compound & space group & theory & result & lab value \\
\hline
InSn2Cl5 & I4/mcm & r2SCAN+rVV10 & computed Kane energy EP of the lowest direct interband transition 0.00 eV & - \\
MgHf2OsIr2 & P4/mmm & r2SCAN & average volume per atom 16.5 Å^3/atom & - \\
RbSn₂BrF₄ & Fmm2, #42 & r2SCAN+rVV10 & ρ 4.67 g/cm3; cohesive energy (E_coh) 3.85 eV per atom & - \\
LiBH₃ & C2/m, #12 & HSE06 & computed minimum vertical gap between the valence and conduction bands 6.53 eV & - \\
Tl₂SeO₃ & Cm, #8 & r2SCAN+rVV10 & average volume per atom 19.6 Å^3/atom & - \\
Ni₃InSnSe₂ & R-3m, #166 & PBEsol & phonon-limited (1/ρ)(dρ/dT) at T = 300 K 0.36 % per K & - \\
LiNbO3-type MgTiO3 & R3c & HSE06 & net magnetic moment μ 0.00 μB/atom & - \\
Li₂MgSnS₄ & I-4, #82 & r2SCAN & net magnetic moment μ 0.00 μB/atom & - \\
Sr2H2IBr & P4mm & r2SCAN+rVV10 & εs 8.5 & - \\
Al(N₃)Cl₂ & C2/m, #12 & r2SCAN+rVV10 & ρ 2.34 g/cm3; energy relative to competing phases 297 meV atom⁻¹; cohesive energy (E_coh) 4.19 eV per atom & - \\
Hf₂InB₂ & P-6m2, #187 & r2SCAN & E_form -0.78 eV per atom & - \\
K2PbO3 & Cmc21 & HSE06 & computed minimum vertical gap between the valence and conduction bands 2.80 eV & - \\
LiAu₂Al₂ & P-3m1, #164 & PBEsol & resistivity of a square wire of width 8 nm at 300 K 19.7 micro-ohm cm & - \\
Cs₂KLi₃Sb₂ & R3m, #160 & r2SCAN & ρ 3.13 g/cm3; energy relative to competing phases 45 meV atom⁻¹; cohesive energy (E_coh) 2.13 eV per atom & - \\
Na₃Dy(BO₃)₂ & P2₁2₁2₁, #19 & r2SCAN, at 300 K with vibrations & r2SCAN volume at 300 K including vibrational effects 12.41 Å^3/atom & - \\
CsNb₉Se₁₈ & C2/m, #12 & r2SCAN & ρ 4.23 g/cm3; cohesive energy (E_coh) 4.72 eV per atom; density of states at the Fermi energy 0.488 per eV per atom & - \\
InTe & C2/m & r2SCAN+rVV10 & ρ 5.49 g/cm3; cohesive energy (E_coh) 2.96 eV per atom & InTe (I4/mcm): density = 6.29 g/cm³ (298 K) \\
BaPt₂In₂ & I4/mmm, #139 & r2SCAN+rVV10 & average volume per atom 23.9 Å^3/atom & - \\
Sc₂RuIn & Fm-3m, #225 & r2SCAN & electron velocity at the Fermi level 5.27 10⁵ m/s & - \\
3R-MoSe₂ & - & r2SCAN+rVV10 & net magnetic moment μ 0.00 μB/atom & - \\
Ba3Sr2Ge3 & Fmmm & r2SCAN & E_form -0.63 eV per atom & - \\
FeIr₃ & Cmmm, #65 & r2SCAN & largest atomic magnetic moment 3.26 μB; volume magnetization μ0M 0.00 T; unsigned degree of spin polarisation at EF 0.0 %; energy advantage of parallel spin alignment over the best alternative arrangement -134 meV per magnetic atom & - \\
PaO & Pm-3m, #221 & r2SCAN & average volume per atom 17.4 Å^3/atom & PaO (Fm-3m): volume = 15.26 Å³/atom (diffraction) \\
PbYCuSe3 & Cmcm & HSE06 & computed minimum vertical gap between the valence and conduction bands 2.16 eV; bandgap calculated with spin–orbit coupling (SOC) 1.66 eV & - \\